DFT results

Nb4CP3 [Pmmm], at 10 gigapascals; PBEsol; lattice constant a 3.344 Å; lattice constant b 4.827 Å; lattice constant c 6.976 Å; density 7.028 g/cm³; mean distance to the nearest neighbour 2.332 Å; shortest distance from C to its first shell of neighbours 2.200 Å
Fe2Ni [P-3m1], biaxial ε_∥ = -2.4%, (0001) plane; PBE; lattice constant a 3.932 Å; lattice constant c 2.492 Å; density 8.480 g/cm³; mean distance to the nearest neighbour 2.406 Å; shortest distance from Ni to its first shell of neighbours 2.429 Å; longest distance from Ni to its first shell of neighbours 2.492 Å
InBN2 [I-42d]; PET-OMAD-S (machine-learned potential); elastic constant C44 168.3 GPa; Poisson's ratio (Hill average) 0.270; longitudinal speed of sound in a polycrystal 7.564 km/s; transverse speed of sound in a polycrystal 4.247 km/s; elastic Debye temperature 663.2 K
ZrSiC2 [R3m]; PBEsol (remark: doubtful: the cell is unstable against strain in DFT); elastic constant C11 283.7 GPa; elastic constant C12 93.91 GPa; elastic constant C13 96.79 GPa; elastic constant C33 362.8 GPa; elastic constant C44 -18.73 GPa
Ba2HfZrO6 [Fm-3m]; GW (G0W0@PBE); calculated band gap 4.80 eV
AlIn2N3 [P3m1]; PBE+D3(BJ); density 6.421 g/cm³; mean distance to the nearest neighbour 2.051 Å; lattice constant a 3.289 Å; lattice constant c 16.48 Å; mean distance from the In site to its 3 nearest neighbours 2.141 Å
AuBiCl4 [Cmmm], at 6 gigapascals; PBE+D3(BJ); lattice constant a 8.592 Å; lattice constant b 8.962 Å; lattice constant c 3.910 Å; density 6.041 g/cm³; mean distance to the nearest neighbour 2.592 Å; shortest distance from Au to its first shell of neighbours 2.574 Å
TaZrCN [R3m]; PET-OMat-S (machine-learned potential); volume 11.8 Å³ per atom
RuRhGa2 [P4/mmm]; PBEsol; density of states within about 0.2 eV of the Fermi level 0.352 states/eV per atom; mean Fermi velocity 6.042 10⁵ m/s
NiCO3 [R-3c], +1% biaxial strain in the (0001) plane; WC; net magnetic moment 0.00 μB per atom
ZrTiN2O [Cm], under uniaxial strain of -0.8% in the [100] direction; MACE-MPA-0 (machine-learned potential); volume 11.4 Å³ per atom
KLiVF6 [F-43m]; PBE; density of states within about 0.2 eV of the Fermi level 0.804 states/eV per atom; spin polarisation near the Fermi level 100 %; largest spin moment on one atom 1.055 μB
rocksalt CsCl [Fm-3m]; r2SCAN+D3(BJ); volume 41.9 Å³ per atom [measured: volume 43.24 Å³/atom (diffraction)]
hcp Ru, biaxial ε_∥ = +2%, (0001) plane; CHGNet 0.3.0 (machine-learned potential) (remark: without LO-TO splitting); highest zone-center phonon frequency 117 cm⁻¹
4H-SiC [P63mc], biaxial ε_∥ = +3.6%, (0001) plane; LDA; mean electronic relative permittivity 7.350 [measured: unstrained SiC (4-layer polytype, P63mc): electronic permittivity 6.78 (along c, fit to measured refractive indices)]
KLaTi2O6 [P4/mmm]; r2SCAN; calculated smallest direct gap 2.513 eV
Zn3STe2 [P3m1]; PBE; hole mass (harmonic mean over directions) 0.176 m_e; shear modulus (Hill average) 23.64 GPa; Young's modulus (Hill average) 61.09 GPa; elastic constant C11 83.47 GPa; elastic constant C12 32.67 GPa
Na3MnCPO7 [P21/m]; mBJ; largest spin moment on one atom 4.589 μB
gray antimony (Sb), biaxial ε_∥ = +1.5%, (0001) plane; LDA (remark: doubtful); density of states within about 0.2 eV of the Fermi level 0.085 states/eV per atom
NbP [F-43m]; PBEsol; density 4.879 g/cm³; mean distance to the nearest neighbour 2.392 Å; lattice constant a 5.525 Å; shortest distance from Nb to another atom 2.392 Å [measured: NbP (β-NbP): density 6.48 g/cm³]
Cu4Cl3Br [P3m1]; r2SCAN+D3(BJ); hole mass (harmonic mean over directions) 0.962 m_e
W6AlSiC4 [P-6m2]; PET-OMat-S (machine-learned potential) (remark: without LO-TO splitting); highest zone-center phonon frequency 677 cm⁻¹
Fe2PtPd3Ni2 [Amm2]; PBEsol; longest distance from Pd to its first shell of neighbours 2.758 Å
PdRu3Si4 [Amm2]; MACE-MPA-0 (machine-learned potential); lowest optical phonon at the zone centre (negative if imaginary) 69.02 cm⁻¹